Ga4 Ir1 Zn1 (#140), neutral Zn-on-Ga antisite (ZnGa), 24-atom supercell by r²SCAN → mean outward relaxation of the nearest neighbours around the defect -0.013 Å, maximum change in position of a host atom 0.115 Å
Ba1 Ga1 Pd2 (#194), (10-10) slab, slab thickness = 3.8 Å by HISS → vacuum work function 2.67 eV
Hf4 N4 Ti1 V1 (#8) by GGA-PBEsol → vL (polycrystal) 5.903 km s⁻¹, vt (polycrystal) 3.403 km s⁻¹, θD^el 484.0 K
Ba2 H1 P1 Pd1 (#11), (010) slab, slab thickness = 8.8 Å by HSE06 → calculated bandgap 1.57 eV
YScMn2CSi2 (Cm), (010) surface, 3.7 Å film by r²SCAN → vacuum work function 3.68 eV
Al4 O7 Sr1 (#15), Ca at the Sr position (CaSr), 1 out of 4 by DD-RSH-CAM → calculated widest DOS gap near the Fermi level EF 8.116 eV, calculated E_gap (HOMO-LUMO) 8.116 eV; vs observed: Al4 O7 Sr1 (C2/c): optical gap = 5.11 eV (powder, doped with 15% Dy3+, combustion synthesis, UV absorption)
Hf4 Sc1 Zn5 (#123) by PET-OMat-S (machine-learned potential) (remark: without LO-TO splitting) → highest phonon wavenumber at q = 0 (without LO–TO splitting) 210 cm^-1
chalcopyrite CuAlSe2 (I-42d), Sn substituting for Se, 1 in 16 by optB88-vdW (remark: doubtful: it includes the strain energy of another functional's geometry) → energy of substitution 2.91 eV
Cr1 Nb2 Zr1 (#65) by SOGGA11 → calculated bandgap 0.00 eV
RuB2 (Pmmn), (100) surface, 18.5 Å film by GAM (remark: doubtful: it includes the strain energy of another functional's geometry) → γ_surf 2.73 J/m²
tetradymite-type Sb2SeTe2, Mo at the Sb position (MoSb), 1 out of 14 by HSE06 → calculated widest DOS gap near the Fermi level EF 0.465 eV, calculated E_gap (HOMO-LUMO) 0.465 eV, total spin moment per cell 3 Bohr magnetons, largest local magnetic moment (spin contribution) 2.333 Bohr magnetons; vs observed: undoped Sb2SeTe2 (R-3m): band gap = 0.34 eV (296 K, optical transmission)
C1 Cr1 N1 W1 (#156), (11-20) slab, slab thickness = 4.2 Å by PBEsol+DMFT → largest screened d-shell local moment in the paramagnetic phase 0.885 Bohr magnetons, largest instantaneous d-electron local moment 2.144 Bohr magnetons, m*/m_band 1.592
In2 Nb5 (#12), (001) slab, slab thickness = 14.7 Å by GGA-PBEsol → calculated bandgap 0.00 eV
Sn2GeSi (P-6m2), neutral Li interstitial, 32-atom cell by r2SCAN+rVV10 → electronic DOS in a window of about ±0.4 eV centered on the Fermi energy 0.193 states/eV per atom
HfZrTiS6 (P3m1), P substituting for S (site 1 of 6), 1 in 24 by r2SCAN+D3(BJ) → a-axis lattice constant 3.579 Å, c-axis lattice parameter 17.21 Å, mean distance between the dopant and its 3 nearest neighbours 2.566 Å, change in cell volume per atom -1.103 %
Cd4ZnO5 (R3m), Ga substituting for Zn, 1 in 4 by MACE-MPA-0 (machine-learned potential) → energy of substitution -1.19 eV
CuAl2-type Cr2B, Fe at the Cr position (FeCr), 1 out of 16 by LDA → electronic DOS in a window of about ±0.4 eV centered on the Fermi energy 0.833 states/eV per atom
Co8 Nb2 Ta1 Ti1 (#156), Fe at the Co position (FeCo) (site 4 of 4), 1 out of 24 by GGA-PBEsol → electronic DOS in a window of about ±0.4 eV centered on the Fermi energy 1.413 states/eV per atom, DOS spin polarization near EF -6.98 %, total spin moment per cell 10.18 Bohr magnetons, largest local magnetic moment (spin contribution) 1.295 Bohr magnetons
Co1 Nb4 Ta4 (#139) by r²SCAN → density ρ 12.42 g/cc, average nearest-neighbor distance 2.775 Å, a-axis lattice constant 9.648 Å, c-axis lattice parameter 3.317 Å, mean interatomic distance between tantalum and its 14 nearest neighbouring atoms 3.017 Å, mean interatomic distance between niobium and its 14 nearest neighbouring atoms 2.996 Å
MnPt3 (P63/mmc), (0001) surface, 9.0 Å film by HSEsol → calculated bandgap 0.00 eV
N2 O1 Zr8 (#12), neutral Zr vacancy (VZr) (3-fold site), relative to the pure elements, supercell of 33 atoms by PET-MAD-S 1.6 (machine-learned potential) → defect formation energy 3.70 eV
Pb5 Sn1 Te6 (#12), (010) slab, slab thickness = 6.8 Å by PET-OMat-S (machine-learned potential) → γ_surf 0.40 J/m²
Mg6LaCu2 (P4/mmm), Mn substituting for Cu, 12.5% Mn by HSE06 → total spin moment per cell 3.923 Bohr magnetons, largest local magnetic moment (spin contribution) 4.335 Bohr magnetons
Ga1 Ge1 In2 La6 (#22) by PET-MAD-S 1.6 (machine-learned potential) → cell volume per atom 29.7 Å³ per atom
Bi1 Lu1 O6 Sr2 (#148), W at the Bi position (WBi), 1 out of 4 by r²SCAN → a-axis lattice constant 5.917 Å, c-axis lattice parameter 14.45 Å, mean distance between the dopant and its 6 nearest neighbours 1.939 Å, change in cell volume per atom -0.455 %
PdInPb (Ima2) by LDA → electronic DOS in a window of about ±0.4 eV centered on the Fermi energy 0.372 states/eV per atom, energy relative to the composition-weighted average of PdIn2 and PdPb2 in their I4/mcm forms 2.074 meV per atom
ZrV6MnFe (Cm) by MS-B86bl → electronic DOS in a window of about ±0.4 eV centered on the Fermi energy 0.976 states/eV per atom
Au2 Rh6 Ti1 (#71) by GGA-PBEsol → electronic DOS in a window of about ±0.4 eV centered on the Fermi energy 1.127 states/eV per atom, energy relative to the composition-weighted average of TiRh8 and TiAu8 in their I4/mmm forms 24.57 meV per atom
Al1 Cs1 Se2 (#40), (110) slab, slab thickness = 13.8 Å by r2SCAN+D4 (remark: doubtful: it includes the strain energy of another functional's geometry) → γ_surf 0.47 J/m²
La6RuNi4Al3Sn (P-6m2) by vdW-DF-cx → electronic DOS in a window of about ±0.4 eV centered on the Fermi energy 0.880 states/eV per atom
Al1 Co3 (#225), (110) slab, slab thickness = 4.0 Å by WC → magnetic moment 1.03 μB/atom
Ag2 Hg1 S4 Si1 (#121), Ga at the Hg position (GaHg), 1 out of 4 by HSEsol → calculated widest DOS gap near the Fermi level EF 0.659 eV, calculated E_gap (HOMO-LUMO) 0.000 eV